Ba4Bi2PN (Amm2) / r²SCAN+SOC (remark: doubtful: it includes the strain energy of another functional's geometry) / formation energy from the elements -0.81 eV per atom
BaSnZr2O6 (P4/mmm) / DFT-PBEsol / a 4.162 angstrom / unit-cell parameter c 8.318 angstrom / density 6.159 g/cc / ⟨dNN⟩ 2.246 angstrom
Pb3STe2 (I4/mmm), biaxially strained by +0.8% in the (001) plane / DFT (LDA) / calculated smallest direct gap 0.308 eV
Ba2SrTi3O9 (Amm2), biaxially strained by -1% in the (001) plane / DFT-PBEsol / strain energy 3.109 meV per atom / average in-plane stress (tensile positive) -3.800 GPa
ditantalum pentoxide (Ta2O5) (Cmmm), biaxially strained by +0.5% in the (100) plane / PET-MAD-S 1.6+D3(BJ) (machine-learned potential) / mean atomic volume 13.8 Å³/atom; vs measured: unstrained Ta2O5 (Pmmm): volume 12.73 Å³/atom (diffraction)
Mn2Pd3Ag3 (I4mm) / DFT-PBE / near-Fermi-level density of states (DOS, window half-width ≈ 0.2 eV) 0.339 states/eV per atom / spin polarization near EF -7.95 % / maximum local spin moment 4.013 Bohr magnetons
Na2NbBiO6 (R-3) / DFT-PBE (remark: doubtful: it includes the strain energy of another functional's geometry) / formation energy from the elements -1.79 eV per atom
In3P2As (C222), +1.5% strain applied along the [010] axis / PET-MAD-S 1.6 (machine-learned potential) / mean atomic volume 26.7 Å³/atom
pyrochlore cadmium pyroantimonate, biaxially strained by -3% in the (001) plane / HSE06@PBE / calculated smallest direct gap 2.195 eV
aluminium orthophosphate (AlPO4) (P2_1), biaxially strained by -1.5% in the (010) plane / DFT-PBE / longest Al–X distance (X = first-shell neighbor) 1.757 angstrom / lattice strain perpendicular to the (010) planes 0.131 %
In2GaAsSb2 (Pmn2_1) / r²SCANh (remark: doubtful) / calculated band-gap energy 0.24 eV
antiperovskite tetrairon mononitride, FM state / rSCAN (remark: doubtful: it includes the strain energy of another functional's geometry) / formation energy from the elements -0.08 eV per atom; vs measured: Fe4N (Pm-3m): formation enthalpy -10.7 kJ/mol (298 K)
TiTaAl6 (Cmmm), +1.5% biaxial strain in the (010) plane / rev-vdW-DF2 / near-Fermi-level density of states (DOS, window half-width ≈ 0.2 eV) 0.321 states/eV per atom
tungsten(IV) selenide (WSe2), 2D slab / DFT-PBE / calculated band-gap energy 1.68 eV
PdNi (R-3m), biaxially strained by -2% in the (0001) plane / MEAM (force field) / strain energy 12.55 meV per atom / average in-plane stress (tensile positive) -8.119 GPa
AgCrTe2 (P-3m1) / HSE03 / magnetization M 0.76 μ_B/atom
MgCd2BeTe4 (Cm) / DFT-PBE / mean bond length between the Be site and its 4 nearest neighbours 2.539 angstrom
Li5AgCl6 (C2/m), biaxially strained by -1% in the (010) plane / DFT (LDA) / longest Cl–X distance (X = first-shell neighbor) 2.646 angstrom / lattice strain perpendicular to the (010) planes 0.850 %
FeB-type titanium monosilicide, uniaxial strain ∥ [010]: +1.6%, transverse dimensions constant / DFT-PBEsol / near-Fermi-level density of states (DOS, window half-width ≈ 0.2 eV) 0.300 states/eV per atom / strain energy 2.537 meV per atom / axial stress under uniaxial loading (tensile positive) 4.369 GPa
GeSi2 (P-3m1) / DFT-PBEsol / mean atomic volume 21.0 Å³/atom
NiAs-type PtSn (P6_3/mmc), +1% strain applied along the [1-100] axis / DFT-PBEsol / mean lateral strain ε_lat -0.401 %
AlVO3 (Pm-3m) / DFT (LDA) / magnetization M 0.40 μ_B/atom
V5B2Si (I4/mcm), +3% uniaxial strain along [110] / WC / near-Fermi-level density of states (DOS, window half-width ≈ 0.4 eV) 0.499 states/eV per atom
CdZnS2 (P3m1) / DFT-PBEsol / static k value 9.4
LaSc2FeO6 (R3) / PET-OMat-S (machine-learned potential) / C44 55.84 GPa / isotropic Poisson ratio (VRH) 0.319 / longitudinal wave velocity of the polycrystalline aggregate 6.719 km/s / isotropic aggregate VS 3.463 km/s / Debye temperature ΘD from the average sound velocity 494.8 K
MoW3 (Fm-3m), biaxially strained by -2% in the (001) plane / PET-MAD-S 1.6 (machine-learned potential) / strain energy 18.30 meV per atom / average in-plane stress (tensile positive) -9.420 GPa
α-gallium(III) phosphate (P3_121), biaxially strained by +1.2% in the (0001) plane / DFT-PBE / average electron effective mass 0.52 m_e
SnSi11 (R3), using the GeSi11 cell parameters / GFN1-xTB (tight binding) / G_VRH 42.22 GPa / E_VRH 109.9 GPa / C11 156.1 GPa / C12 64.35 GPa / C13 53.28 GPa
RbInTe2 (I4/mcm) / PET-MAD-S 1.6 (machine-learned potential) / mean atomic volume 37.2 Å³/atom
Cd4S2SeTe (Pmm2) / rev-vdW-DF2 / longest Se–X distance (X = first-shell neighbor) 2.797 angstrom
Ta2WS6 (Cm), -2% biaxial strain in the (001) plane / PBE+D3(BJ) / longest S–X distance (X = first-shell neighbor) 2.445 angstrom / lattice strain perpendicular to the (001) planes 0.504 %
HfWO5 (Pmn2_1), external pressure of 4 GPa / TPSS (remark: doubtful) / direction-averaged hole mass mh (harmonic mean) 3.363 m_e